zinc-blende ZnS in F-43m by LDA => calculated minimum vertical band gap 2.124 eV [observed: band gap = 3.85 eV (zincblende, 19 K, measured value quoted from literature)]